How well do first-principles methods describe C14H18Cl2CrN2 (P-1)?

Volume
- calculated, r2SCAN+rVV10: 9.74 Å³/atom
- experiment: 10.42 Å³/atom (203 K, diffraction)